{"compound": "AlIn4GaTe3Se3", "system": "freestanding sheet, under an in-plane biaxial strain of +0.75%", "method": "PBEsol", "calculated electronic band gap [eV]": 1.55}
{"compound": "monoclinic Y3Sc4GaN8", "space_group": "Pm, monoclinic", "method": "PBE0", "calculated electronic band gap [eV]": 2.13}
{"compound": "cubic HfSiO4", "space_group": "F-43m, cubic", "system": "at a pressure of 1.5 GPa", "method": "B3LYP", "calculated electronic band gap [eV]": 6.62, "experiment": "HfSiO4 (amorphous) at ambient pressure: band gap 6.0 eV"}
{"compound": "trigonal CaMg2AsBi", "space_group": "P3m1, trigonal", "method": "HSE06@PBE", "calculated electronic band gap [eV]": 1.20}
{"compound": "rhombohedral CuBiTe2", "space_group": "R-3m, rhombohedral", "method": "HSE06", "calculated electronic band gap [eV]": 0.00}
{"compound": "rhombohedral GaAlO3", "space_group": "R32, rhombohedral", "system": "under biaxial strain of -3.6% in the (10-10) plane", "method": "GW (G0W0 from PBE)", "calculated electronic band gap [eV]": 6.28, "experiment": "GaAlO3 (alloy, R-3c): band gap 6.45 eV (film, XPS energy-loss onset)"}
{"compound": "MoSTe", "system": "sheet, +1% biaxial strain in its plane", "method": "HSE06@PBE", "calculated electronic band gap [eV]": 1.43}
{"compound": "cubic VCoSi", "space_group": "F-43m, cubic", "system": "under biaxial strain of -1% in the (001) plane", "method": "GW (G0W0 from PBEsol)", "calculated electronic band gap [eV]": 0.77}
{"compound": "monoclinic ordered Y3Sc0.5In0.5N4", "space_group": "C2/m, monoclinic", "method": "r²SCAN", "calculated electronic band gap [eV]": 0.88}
{"compound": "GeSi3", "space_group": "R3m", "system": "at 4 GPa", "method": "B3PW91", "calculated electronic band gap [eV]": 1.58}
{"compound": "monoclinic MgPb4Se3Te2", "space_group": "Cm, monoclinic", "system": "strained +2.25% in shear between [100] and [010]", "method": "HSE06@PBE", "calculated electronic band gap [eV]": 1.15}
{"compound": "orthorhombic ordered Hf0.5Zr0.5", "space_group": "Cmmm, orthorhombic", "method": "PBE+rVV10L", "calculated electronic band gap [eV]": 0.00}
{"compound": "trigonal YScGaN3", "space_group": "P3m1, trigonal", "method": "HSE06", "calculated electronic band gap [eV]": 1.80}
{"compound": "orthorhombic TiGeO4", "space_group": "Cmmm, orthorhombic", "system": "at the lattice parameters of HfGeO4", "method": "r²SCAN+D3(BJ)", "calculated electronic band gap [eV]": 1.38}
{"compound": "trigonal IrCuAl3", "space_group": "P3m1, trigonal", "method": "LAK", "calculated electronic band gap [eV]": 0.00}
{"compound": "triclinic GeSSe", "space_group": "P1, triclinic", "method": "PBE", "calculated electronic band gap [eV]": 1.81}